DFT results

Compound & Symmetry & System & Theory & Remark & Result & experimental value \\
\hline
Ba$_{2}$Ir & P6$_{3}$mc & - & GGA-PBEsol & - & density of states within about 0.2 eV of the Fermi level 0.657 states/eV per atom; shear modulus (Hill average) 5.96 GPa; Young's modulus (Hill average) 15.39 GPa; elastic constant C11 36.46 GPa; elastic constant C12 14.66 GPa; elastic constant C13 7.54 GPa & - \\
L12 Fe$_{3}$Pt & Pm$\bar{3}$m & (111) plane strained biaxially by -1.5% & SCAN & - & density of states within about 0.2 eV of the Fermi level 0.856 states/eV per atom; mean Fermi velocity 3.298 10⁵ m/s; spin polarisation near the Fermi level -72.34 %; largest spin moment on one atom 3.024 μB & unstrained Fe3Pt (Cu3Au type, Pm-3m): ordered moment = 2.7 μB (for Fe, 4.2 K, atomically ordered) \\
HfAu$_{2}$ & I4/mmm & - & HSE & - & density of states within about 0.2 eV of the Fermi level 0.360 states/eV per atom; mean Fermi velocity 3.242 10⁵ m/s & - \\
Ba$_{2}$ErPO$_{6}$ & Fm$\bar{3}$m & - & HSE & doubtful: the run may have ended in a false, metastable or unconverged electronic or spin state & density of states within about 0.2 eV of the Fermi level 0.715 states/eV per atom; spin polarisation near the Fermi level -100 % & - \\
Ta$_{3}$Cu & P4/mmm & - & LDA & - & density of states within about 0.2 eV of the Fermi level 0.943 states/eV per atom; mean Fermi velocity 3.605 10⁵ m/s & - \\
MnCuZn$_{6}$ & P4/mmm & (001) plane strained biaxially by +1% & mTASK & - & density of states within about 0.2 eV of the Fermi level 0.221 states/eV per atom; spin polarisation near the Fermi level -18.85 %; largest spin moment on one atom 4.068 μB & - \\
ZrIrAl & P63/mmc & - & SCAN+rVV10 & - & density of states within about 0.2 eV of the Fermi level 0.429 states/eV per atom & - \\
rutile iridium oxide & - & - & HSEsol+SOC & - & density of states within about 0.2 eV of the Fermi level 0.248 states/eV per atom & - \\
cupric oxide (CuO) & P4$_{2}$/mmc & - & GGA-PBEsol & - & density of states within about 0.2 eV of the Fermi level 0.559 states/eV per atom; mean Fermi velocity 2.962 10⁵ m/s; shear modulus (Hill average) 23.10 GPa; Young's modulus (Hill average) 66.25 GPa; elastic constant C11 222.2 GPa; elastic constant C12 91.74 GPa & CuO (C2/c): shear modulus = 47 GPa (polycrystal, measured elastic data extrapolated to full density), Young's modulus = 125 GPa (polycrystal, measured elastic data extrapolated to full density) \\
SrNiZnGa & R3m & - & r²SCAN & - & density of states within about 0.2 eV of the Fermi level 0.533 states/eV per atom; mean Fermi velocity 4.518 10⁵ m/s & - \\
Ti$_{3}$Se & R$\bar{3}$c & - & r²SCAN & - & density of states within about 0.2 eV of the Fermi level 1.221 states/eV per atom & - \\
ZrV$_{2}$S$_{5}$Se & Cm & - & r²SCAN & - & density of states within about 0.2 eV of the Fermi level 0.364 states/eV per atom; spin polarisation near the Fermi level 80.48 %; largest spin moment on one atom 1.166 μB & - \\
HfZr4 & I4/m & - & rev-vdW-DF2 & - & density of states within about 0.2 eV of the Fermi level 1.522 states/eV per atom & - \\
BaHgSbH & P4/nmm & - & GGA-PBEsol & - & density of states within about 0.2 eV of the Fermi level 0.184 states/eV per atom; shear modulus (Hill average) 22.07 GPa; Young's modulus (Hill average) 56.13 GPa; elastic constant C11 79.42 GPa; elastic constant C12 24.94 GPa; elastic constant C13 28.90 GPa & - \\
TaSi & P$\bar{6}$m2 & - & GGA-PBEsol & - & density of states within about 0.2 eV of the Fermi level 0.391 states/eV per atom; mean Fermi velocity 6.777 10⁵ m/s & - \\
Ti$_{2}$CuAl & Amm2 & - & r²SCAN+SOC & - & density of states within about 0.2 eV of the Fermi level 1.088 states/eV per atom; mean Fermi velocity 2.202 10⁵ m/s & - \\
hexagonal close-packed tin & - & - & GGA-PBEsol & - & density of states within about 0.2 eV of the Fermi level 0.498 states/eV per atom; Drude plasma energy (mean over directions) 10.36 eV; Drude plasma energy (in the basal plane) 10.26 eV; Drude plasma energy (along c) 10.55 eV; resistivity times mean free path, ρλ (mean over directions) 6.713 10⁻¹⁶ Ω m²; resistivity times mean free path, ρλ (in the basal plane) 6.879 10⁻¹⁶ Ω m² & - \\
Ag$_{8}$Al & I4/mmm & +3% biaxial strain parallel to (110), zero out-of-plane strain & LDA & - & density of states within about 0.2 eV of the Fermi level 0.292 states/eV per atom & - \\
In$_{3}$P$_{2}$As & P$\bar{3}$m1 & under uniaxial strain of -0.5% in the [0001] direction & HSE & - & density of states within about 0.2 eV of the Fermi level 0.378 states/eV per atom & - \\
Sb3GaP4 & P3m1 & on the lattice of In3GaP4 & WC & - & density of states within about 0.2 eV of the Fermi level 0.374 states/eV per atom & - \\
NbCdBr4 & C2/m & on the lattice of NbCdI4 & vdW-DF3-opt1 & - & density of states within about 0.2 eV of the Fermi level 0.668 states/eV per atom & - \\
Hf$_{2}$GeN & P6$_{3}$/mmc & at the lattice parameters of Ti$_{2}$GeN & HSE & - & density of states within about 0.2 eV of the Fermi level 0.237 states/eV per atom & - \\
CaAlF$_{6}$ & Fm$\bar{3}$m & +1.5% [111] uniaxial strain, lateral dimensions fixed & HSE & - & density of states within about 0.2 eV of the Fermi level 1.246 states/eV per atom; energy relative to the unstrained cell 0.889 meV/atom; uniaxial stress, positive in tension 1.018 GPa & - \\
CuGeSbTe & R3m & - & v2-sregTM & - & density of states within about 0.2 eV of the Fermi level 0.197 states/eV per atom; mean Fermi velocity 4.870 10⁵ m/s & - \\
MgMoAu$_{2}$ & P4/mmm & - & WC & - & density of states within about 0.2 eV of the Fermi level 0.504 states/eV per atom; mean Fermi velocity 5.588 10⁵ m/s & - \\
SrPb$_{2}$Bi & P4/mmm & +1.6% biaxial strain parallel to (110), zero out-of-plane strain & LDA & doubtful & density of states within about 0.2 eV of the Fermi level 0.565 states/eV per atom & - \\
Ti$_{4}$CN$_{3}$ & Cmmm & - & LDA & - & density of states within about 0.2 eV of the Fermi level 0.353 states/eV per atom & - \\
Ta$_{2}$VC & P6$_{3}$/mmc & - & vdW-DF-cx & - & density of states within about 0.2 eV of the Fermi level 1.058 states/eV per atom & - \\
MgHg$_{3}$RhNi & C2/m & - & r²SCAN & - & density of states within about 0.2 eV of the Fermi level 0.420 states/eV per atom & - \\
HfV2C2 & Immm & - & r²SCAN & - & density of states within about 0.2 eV of the Fermi level 0.334 states/eV per atom & - \\
MoAg & P2$_{1}$/m & - & r²SCAN & - & density of states within about 0.2 eV of the Fermi level 0.498 states/eV per atom; Drude plasma energy (mean over directions) 5.134 eV; resistivity times mean free path, ρλ (mean over directions) 11.43 10⁻¹⁶ Ω m² & - \\
SrRh2As2 & I4/mmm & +3.6% uniaxial strain along [001], other dimensions held & MS2 & - & density of states within about 0.2 eV of the Fermi level 0.450 states/eV per atom; energy relative to the unstrained cell 6.881 meV/atom; uniaxial stress, positive in tension 3.049 GPa & - \\